Calculated properties

Calculations on wurtzite HgTe (P63mc) (+0.75% biaxial strain in the (11-20) plane) with PBEsol (remark: without LO-TO splitting) yield a highest-frequency Γ mode without LO–TO splitting of 133 cm^-1. In experiments on HgTe (zinc blende, F-43m), the highest zone-centre phonon is 116 cm⁻¹ (film, 1.5 K, resonant Raman scattering).
Calculations on Ba2EuSi6 (P-3m1) with PET-OMat-S (machine-learned potential) (remark: without LO-TO splitting) yield a highest-frequency Γ mode without LO–TO splitting of 406 cm^-1.
Calculations on orthorhombic thorium molybdenum boride ThMoB₄ (Cmmm) with PET-MAD-S 1.6 (machine-learned potential) (remark: without LO-TO splitting) yield a highest-frequency Γ mode without LO–TO splitting of 859 cm^-1.
Calculations on monoclinic indium gallium aluminum nitride InGaAlN₃ (Cm) with SevenNet-0 (machine-learned potential) (remark: without LO-TO splitting) yield a highest-frequency Γ mode without LO–TO splitting of 688 cm^-1.
With PET-OMAD-S (machine-learned potential), we obtain for D022 TiAl3 (I4/mmm) (at 1.5 GPa) (remark: without LO-TO splitting) a highest-frequency Γ mode without LO–TO splitting of 343 cm^-1.
Calculations on trigonal Ga₃AlN₃Sb (P3m1) with MACE-MPA-0 (machine-learned potential) (remark: doubtful: it relaxed to a cell whose proportions differ from the given one's by over 8%; without LO-TO splitting) yield a highest-frequency Γ mode without LO–TO splitting of 596 cm^-1.
Calculations on alpha-iron disilicide (uniaxial [100] strain of -1.5%) with PBE (remark: without LO-TO splitting) yield a highest-frequency Γ mode without LO–TO splitting of 541 cm^-1.
With PBE+D3(BJ), we obtain for rhombohedral antimony telluride (R3̄m) (biaxially strained by -2% in the (0001) plane) (remark: without LO-TO splitting) a highest-frequency Γ mode without LO–TO splitting of 175 cm^-1. Experiment gives unstrained Sb2Te3 (rhombohedral layered tetradymite type, R-3m) a highest zone-centre phonon of 165.3 cm⁻¹ (single crystal, 300 K, Raman spectroscopy).
With rVV10, we obtain for GaAlAsSb (P3m1) (remark: without LO-TO splitting) a highest-frequency Γ mode without LO–TO splitting of 336 cm^-1.
With PET-OMAD-S (machine-learned potential), we obtain for trigonal ordered In₀.₅Al₀.₅P₀.₅As₀.₅ (P3m1) (biaxially strained by -2.4% in the (0001) plane) (remark: without LO-TO splitting) a highest-frequency Γ mode without LO–TO splitting of 405 cm^-1.
Calculations on rhombohedral Zn₂TiGeO₆ (R3) with MACE-MPA-0 (machine-learned potential) (remark: without LO-TO splitting) yield a highest-frequency Γ mode without LO–TO splitting of 717 cm^-1.
With SevenNet-0 (machine-learned potential), we obtain for monoclinic ordered SnGe₀.₅Si₁.₅N₄ (Pm) (remark: without LO-TO splitting) a highest-frequency Γ mode without LO–TO splitting of 947 cm^-1.